First-principles data

monoclinic CaTiF5 [C2/c] | r2SCAN | a 9.077 Å | cell parameter along the b axis 6.605 Å | unit-cell edge length c 7.662 Å [observed: b = 6.614 Å (single crystal, X-ray diffraction, on the paper's own axes)]